Simulation summary

When an ultrathin sheet of SnGeSe2 [P2_1/m, #11] (4 layers) is calculated with LDA, the electron affinity χ is 4.34 eV.
We ran WC on LiSbTi2O6 [R3, #146] (remark: doubtful: it includes the strain energy of another functional's geometry) and found that its ΔH_f is -2.48 eV/atom.
We ran SevenNet-l3i5 (machine-learned potential) on CdInAlO4 [R3m, #160] and found that its atomic volume is 12.7 Å³/atom.
When La2SeO6 [C2/c, #15] is calculated with MACE-MPA-0+D3(BJ) (machine-learned potential), the ΔH_f is -2.64 eV/atom.
We ran PBE on the chromium metal (110) surface [Im-3m, #229] (10.1 Å film) (remark: doubtful) and found that its WF is 4.81 eV. In the lab, Cr (Im-3m) shows a work function of 4.6 eV (clean surface).
We ran MACE-MPA-0 (machine-learned potential) on the (010) surface of CoNiAl5 [Cm] (4.2 Å film) and found that its surface energy γ is 1.33 J/m^2.
We ran PBEsol on the CoAl2 (001) surface [I4/mmm, #139] (8.3 Å film) and found that its surface energy γ is 1.83 J/m^2.
When a thin (111)-oriented layer of NiAg3 (about 9 Å thick) is calculated with LDA, the calculated band-gap energy is 0.00 eV.
We ran revPBE on 3C-SiC [F-43m] and found that its mixing energy relative to C and Si in the Fd-3m structure is -238.0 meV per atom.
We ran WC on the CrWB2 (010) surface [Amm2, #38] (9.1 Å film) (remark: doubtful) and found that its calculated band-gap energy is 0.00 eV.
When the NbSiC2 (10-10) surface [P6_3mc, #186] (8.3 Å film) is calculated with PBEsol, the surface energy γ is 1.72 J/m^2.
We ran PBEsol on P on the Se site (PSe) in Bi2Se [I4_1/amd, #141] (1 in 8) and found that its substitution energy E_sub is 1.05 eV.
We ran PBEsol on Ge on the Sn site (GeSn) (next to 5 S and 1 Se) in a sheet of Sn2S3Se (1 in 12) and found that its valence band maximum below the vacuum level is 6.12 eV.
We ran PBEsol on the Sc3AlN4 (010) surface [C2/m, #12] (6.2 Å film) and found that its surface energy γ is 2.66 J/m^2.
We ran GFN1-xTB (tight binding) on Al4P3Sb [Amm2, #38] and found that its atomic volume is 22.1 Å³/atom.
When the (11-20) surface of CdZnS2 [P3m1] (3.9 Å film) is calculated with PBEsol+D3(BJ), the valence band maximum below the vacuum level is 6.41 eV.
When CaCd2C3N6 [C2/m, #12] is calculated with optB88-vdW (remark: doubtful: it includes the strain energy of another functional's geometry), the ΔH_f is -0.36 eV/atom.
When Al substituting for Sn in TiSnSe4 [P3m1] (1 in 4) is calculated with SevenNet-0 (machine-learned potential) (remark: doubtful: it includes the strain energy of another functional's geometry), the substitution energy E_sub is -1.08 eV.
When Hf3As2S3 [P-62m, #189] is calculated with PET-OMat-S (machine-learned potential), the elastic constant C44 is 14.77 GPa, the Poisson's ratio (Hill) is 0.331, the polycrystalline longitudinal elastic wave velocity v_l is 4.302 km/s, the polycrystalline shear wave velocity is 2.162 km/s and the Debye temperature (elastic) is 262.8 K.
We ran r2SCAN on the (10-10) surface of Ti3CN2 [P-3m1] (7.9 Å film) and found that its near-Fermi-level density of states (DOS, window half-width ≈ 0.2 eV) is 0.390 states/eV per atom.
We ran HSEsol on Ga4As3P [P-43m] and found that its calculated largest energy gap near the Fermi level is 1.259 eV and its calculated highest occupied to lowest unoccupied eigenvalue gap is 1.259 eV. Measurements on Ga4As3P (alloy, F-43m) find a band gap of 1.72 eV (film, photoluminescence).
We ran LDA on the K2NaAlAs2 (010) surface [Ibam, #72] (7.6 Å film) and found that its calculated direct gap E_g,dir is 0.962 eV.
We ran LDA on Th2S3-type titanium sesquioxide [Pnma, #62] (remark: doubtful: it includes the strain energy of another functional's geometry) and found that its ΔH_f is -3.32 eV/atom. When Ti2O3 (trigonal, R-3c) is measured, the formation enthalpy is -1521 kJ/mol (298 K).
When Cd on the Tl site (CdTl) in KTlCr2F6 [Fm-3m, #225] (1 in 4) is calculated with RPBE, the calculated highest occupied to lowest unoccupied eigenvalue gap is 0.000 eV.
When Al substituting for Ge in Ti3VSi2Ge2 [Pmmm] (under -1.6% of biaxial strain in the (001) plane (on the ordered crystal's own axes), 12.5% Al) is calculated with PBE, the near-Fermi-level density of states (DOS, window half-width ≈ 0.4 eV) is 0.693 states/eV per atom.
We ran r2SCAN on the LiAsSe2 (110) surface [C2/m, #12] (10.8 Å film) (remark: doubtful: it includes the strain energy of another functional's geometry) and found that its surface energy γ is 0.09 J/m^2.
When Sn2GePb [P3m1] is calculated with LDA, the near-Fermi-level density of states (DOS, window half-width ≈ 0.4 eV) is 0.214 states/eV per atom.
When Cu on the Ag site (CuAg) (next to 12 Ag) in Ag3Al4 [I4/mmm, #139] (1 in 15) is calculated with r2SCAN, the substitution energy E_sub is 0.40 eV.
We ran MS2 on a neutral vacant S site (VS) in NaCl-type barium sulphide (32-atom cell) (remark: doubtful: the moment doesn't fit the electron count, so bands are partly filled on this k-mesh) and found that its M_tot per cell is 0.750 μB and its maximum local spin moment is 0.012 μB.
We ran PBE on the NiCu6 (100) surface [C2/m, #12] (12.6 Å film) (remark: doubtful: the k-mesh, or the interpolation on it, may be too coarse) and found that its near-Fermi-level density of states (DOS, window half-width ≈ 0.2 eV) is 0.455 states/eV per atom.
When CoAl6 [Immm, #71] is calculated with MEAM (force field), the atomic volume is 15.1 Å³/atom.
We ran PET-OMat-S+D3(BJ) (machine-learned potential) on neutral antisite Hg on the Cd sublattice (HgCd) in Cs4HgCdTe2 [R-3m, #166] (under -2% of biaxial strain in the (0001) plane ({111} on the underlying cubic axes), 32-atom cell, from the pure elements) and found that its defect formation enthalpy ΔH_f is -0.64 eV.